As measured, GaTe0.5Se0.5 (alloy, monoclinic, C2/m) has a band gap of 1.8 eV (nanostructure, photoluminescence). We ran HSE06@PBE on ordered GaTe0.5Se0.5 in P3m1, no. 156 (ε_biax = +1.6% in the (0001) plane) and found that its calculated smallest valence-to-conduction band gap at the same k-point is 0.616 eV.
When Ga2AlP3 in Cm is calculated with RPBE, the calculated smallest valence-to-conduction band gap at the same k-point is 1.673 eV.
We ran HSEsol on SSb2Te2 in R3m, no. 160 (at 6 GPa) and found that its calculated smallest valence-to-conduction band gap at the same k-point is 0.166 eV.
We ran DFT-PBEsol on Cd2HgS2Se in P3m1, no. 156 (at the lattice parameters of HgZn2S2Se) and found that its calculated smallest valence-to-conduction band gap at the same k-point is 0.320 eV.
When C4Si3Zr in P3m1, no. 156 is calculated with GFN1-xTB (tight binding), the calculated smallest valence-to-conduction band gap at the same k-point is 0.878 eV.
When HfO8Si2Sn in P3m1, no. 156 is calculated with revTPSS, the calculated smallest valence-to-conduction band gap at the same k-point is 3.299 eV.
When AlO4Ta in Cmc21, no. 36 is calculated with HSEsol, the calculated smallest valence-to-conduction band gap at the same k-point is 4.771 eV.
When NaCl-type TeYb is calculated with HSE06+SOC, the calculated smallest valence-to-conduction band gap at the same k-point is 1.060 eV.